First-principles data

Crystal; Symmetry; System; Method; Remark; Result; experiment
Al3VZr2; No. 166; -; HSE12s; "doubtful; without LO-TO splitting"; highest phonon wavenumber at q = 0 (without LO–TO splitting) 456 cm-1; -
RhWTi2; No. 123; -; PET-OMat-S (machine-learned potential); -; lowest ω_opt(Γ) (< 0 if imaginary) 129.3 cm-1; -
Bi2In3; No. 164; -; HSE06 hybrid DFT; without LO-TO splitting; highest phonon wavenumber at q = 0 (without LO–TO splitting) 106 cm-1; -
GaSnSr2Si; No. 6; -; HSE06 hybrid DFT; -; V/N 28.0 Å³ per atom; -
MnO (manganese(II) oxide); No. 36; -1% biaxial strain parallel to (001); HSE06 hybrid DFT; -; "maximum first-shell bond length around manganese 2.045 angstrom; out-of-plane strain normal to (001) 1.085 %"; -
RhRu2; No. 194; -; DFT (PBEsol); -; ρ0λ along c 5.125 10⁻¹⁶ Ω m²; -
NiNbTa; No. 46; -; r2SCAN meta-GGA; -; "density of electronic states g(E) within roughly 0.4 eV on either side of the Fermi level 0.915 states/eV per atom; Γ-point frequency of the computational cell's topmost phonon branch 333.8 cm-1; ΔH_mix relative to Ta2Ni (I4/mcm) and Nb2Ni (I4/mcm) 2.448 meV/atom"; -
KCa2TaO5; Immm; -; DFT (PBEsol); doubtful; orientationally averaged effective hole mass (harmonic average) 1.929 m₀; -
CSi9; No. 44; -; r2SCAN meta-GGA; -; ΔEf 0.11 eV/atom; -
ordered Ge0.5Si2.5C; No. 25; ε = +3.6% along [100], all other strain components zero; r2SCAN meta-GGA; -; lowest ω_opt(Γ) (< 0 if imaginary) 115.2 cm-1; -
Mg4S2SeTe; No. 99; -; DFT (PBEsol); -; CBM effective mass 0.31 m₀; -
BiCa2I; No. 166; -; DFT-LDA; -; orientationally averaged effective hole mass (harmonic average) 0.330 m₀; -
TaNbMn; Imma; -; r2SCAN meta-GGA; -; "density of electronic states g(E) within roughly 0.2 eV on either side of the Fermi level 0.721 states/eV per atom; spin polarisation in the vicinity of the Fermi level 46.64 %; highest spin moment of any atom 2.256 Bohr magnetons"; -
Co2YP2; No. 139; -2.4% biaxial strain parallel to (100); revTPSS; -; "density of electronic states g(E) within roughly 0.2 eV on either side of the Fermi level 0.382 states/eV per atom; spin polarisation in the vicinity of the Fermi level -0.47 %; highest spin moment of any atom 0.673 Bohr magnetons"; -
In3GaP3Bi; No. 25; -; DFT (PBEsol); -; θD from the mean sound velocity 238.9 K; -
YScCu2; P4/mmm; -; r2SCAN meta-GGA; -; resistivity ρ at 300 K 23.6 μΩ-cm; -
NaAgF6; R-3; -1% uniaxial strain along [1-100]; G0W0+BSE; -; binding energy of the first direct exciton 3.769 eV; -
PdYSi2; No. 166; -; DFT (PBEsol); -; incompressibility 119 GPa; -
ZnTi2N MAX phase; -; +1.2% uniaxial strain parallel to [1-100]; HSE06 hybrid DFT; -; calculated electronic band gap 0.00 eV; -
In3ZnBa2; No. 8; in the unit cell of Ba2MgIn3; r2SCAN meta-GGA; -; "density of electronic states g(E) within roughly 0.2 eV on either side of the Fermi level 0.460 states/eV per atom; orientationally averaged unscreened plasma frequency 2.691 eV; (ρλ)_avg over directions 33.44 10⁻¹⁶ Ω m²"; -
SnGe6C; No. 156; +0.75% uniaxial strain parallel to [0001]; DFT (PBEsol); -; V/N 21.4 Å³ per atom; -
Cr3Si; Pm-3n; -1% biaxial strain in the (111) plane; r²SCAN+rVV10; -; V/N 11.0 Å³ per atom; unstrained Cr3Si (Pm-3n): volume = 11.81 Å³/atom (diffraction)
ZrSc2ZnN4; No. 82; -; HSE06 hybrid DFT; -; calculated Eg^dir 3.954 eV; -
Al4GaPSb4; No. 160; -; r²SCAN+SOC; -; orientationally averaged effective hole mass (harmonic average) 0.155 m₀; -